Task: estimate the PET-OMat, harmonic, on a structure that the potential relaxed and DFT didn't result for KNb3O8 (space group Cmcm) (remark: without LO-TO splitting).
Answer: highest Γ-point phonon frequency 950 cm⁻¹

Task: estimate the PET-OMat, harmonic, on a structure that the potential relaxed and DFT didn't result for nine-layer rhombohedral BaRuO3 (remark: without LO-TO splitting).
Answer: highest Γ-point phonon frequency 587 cm⁻¹
In experiments on BaRuO3 (R-3m), the highest zone-centre phonon is 625 cm⁻¹ (9-layer polytype, single crystal, 300 K, Raman scattering).

Q: What does MS2 give for LiV3O8 (space group P21/m) (remark: without LO-TO splitting)?
A: The highest Γ-point phonon frequency is 1058 cm⁻¹.

Q: What does PBEsol, harmonic, on the crystal relaxed again in that give for alpha-Bi2Te3 (remark: without LO-TO splitting)?
A: The highest Γ-point phonon frequency is 139 cm⁻¹.
Experiment gives it a highest zone-centre phonon of 134 cm⁻¹ (tetradymite, Raman spectroscopy).

Task: estimate the r2SCAN result for WOCl4 (space group I4) (remark: without LO-TO splitting).
Answer: highest Γ-point phonon frequency 832 cm⁻¹

Q: What does PBEsol give for tetragonal spinel Mn3O4 (remark: without LO-TO splitting)?
A: The highest Γ-point phonon frequency is 599 cm⁻¹.
Measurements on it find a highest zone-centre phonon of 660 cm⁻¹ (tetragonal spinel, single crystal, 300 K, Raman scattering).

Task: estimate the HSEsol result for rock-salt CaS (space group Fm-3m) (remark: without LO-TO splitting).
Answer: highest Γ-point phonon frequency 235 cm⁻¹
Measurements on CaS (Fm-3m) find a highest zone-centre phonon of 229 cm⁻¹ (single crystal, infrared reflection).

Q: What does rVV10 give for zinc-blende BP (space group F-43m) (remark: without LO-TO splitting)?
A: The highest Γ-point phonon frequency is 792 cm⁻¹.
Experiment gives it a highest zone-centre phonon of 794 cm⁻¹ (zinc blende, 300 K, Raman scattering).

Task: estimate the vdW-DF2 result for rhombohedral CrBr3 (remark: without LO-TO splitting).
Answer: highest Γ-point phonon frequency 266 cm⁻¹
Experimentally, it has a highest zone-centre phonon of 278 cm⁻¹ (rhombohedral BiI3 type, single crystal, Raman spectroscopy).

Q: What does vdW-DF2 give for α-Na2IrO3 (remark: without LO-TO splitting)?
A: The highest Γ-point phonon frequency is 496 cm⁻¹.

Task: estimate the r2SCAN result for InTe (space group Fm-3m) (remark: without LO-TO splitting).
Answer: highest Γ-point phonon frequency 82 cm⁻¹

Q: What does revPBE+D3 give for trigonal Li2ZrF6 (remark: without LO-TO splitting)?
A: The highest Γ-point phonon frequency is 562 cm⁻¹.

Q: What does r2SCAN+D4 give for RbClO3 (space group R3m) (remark: without LO-TO splitting)?
A: The highest Γ-point phonon frequency is 946 cm⁻¹.

Task: estimate the r2SCAN result for rock-salt LaS (space group Fm-3m) (remark: without LO-TO splitting).
Answer: highest Γ-point phonon frequency 258 cm⁻¹

Q: What does vdW-DF-cx give for tetragonal spinel ZnMn2O4 (remark: without LO-TO splitting)?
A: The highest Γ-point phonon frequency is 652 cm⁻¹.
Experimentally, ZnMn2O4 (I41/amd) has a highest zone-centre phonon of 679 cm⁻¹ (tetragonal spinel, ceramic, 300 K, micro-Raman scattering).

Q: What does LDA give for Na2Ti3O7 (space group P2_1/m) (remark: without LO-TO splitting)?
A: The highest Γ-point phonon frequency is 913 cm⁻¹.